Computed values

Task: estimate the HSEsol result for the indium gallium phosphide In2GaP3 (P3m1, no. 156) (on the lattice of In2GaAs3).
Answer: computed smallest direct gap 0.679 eV

Task: estimate the DFT (LDA) result for indium metal (P63/mmc, no. 194) (started as P63/mmc).
Answer: average volume per atom 24.7 Å^3/atom
In experiments on In (I4/mmm), the volume is 26.14 Å³/atom (diffraction).